DFT results

[GGA-PBEsol] Ba2HfS2Se2 (I4/mmm), +2.4% biaxial strain in the (001) plane: cell volume per atom = 29 Å³/atom
[PET-OMat-S (machine-learned potential)] Cd4Mg2Se5Te (Cm, no. 8): cell volume per atom = 30 Å³/atom
[PET-OMat-S (machine-learned potential)] Hf2Nb2Al3 (P6/mmm, no. 191): cell volume per atom = 18 Å³/atom
[r²SCAN+D3(BJ)-ATM+SOC] PtRh3 (Cmmm, no. 65): cell volume per atom = 14 Å³/atom
[PET-OMat-S (machine-learned potential)] Na2V2Br5Cl (Amm2, no. 38) (remark: not the ground state): cell volume per atom = 31 Å³/atom
[r²SCAN+SOC] In5P2AsSb2 (R3m): cell volume per atom = 30 Å³/atom
[HSE] Na2AlGaS4 (I-4, no. 82): cell volume per atom = 23 Å³/atom
[TM] TaAg2Cu3 (P4mm, no. 99), at 8 GPa (remark: doubtful: the cell isn't fully relaxed): cell volume per atom = 14 Å³/atom
[SevenNet-0 (machine-learned potential)] Rh2LiSi2 (P4/mbm, no. 127): cell volume per atom = 14 Å³/atom
[vdW-DF] MnGaGe (P4/nmm, no. 129): cell volume per atom = 17 Å³/atom
[GGA-PBEsol] LiYS2 (P4/mmm, no. 123): cell volume per atom = 20 Å³/atom
[r²SCANh] AgHg2InS4 (I-42m, no. 121), +1% uniaxial strain along [001]: cell volume per atom = 25 Å³/atom
[HSE] Mn2OsC6As6 (P-31m, no. 162): cell volume per atom = 23 Å³/atom
[r²SCAN] Hg4SSeTe2 (R-3m, no. 166), at 1.5 GPa: cell volume per atom = 25 Å³/atom
[GGA-PBEsol] SrO2 (C2/c, no. 15), at 2.5 GPa: cell volume per atom = 14 Å³/atom [experiment: SrO2 (I4/mmm) at ambient pressure: volume 13.76 Å³/atom (diffraction)]
[GGA-PBEsol] beta-RbSiH3: cell volume per atom = 17 Å³/atom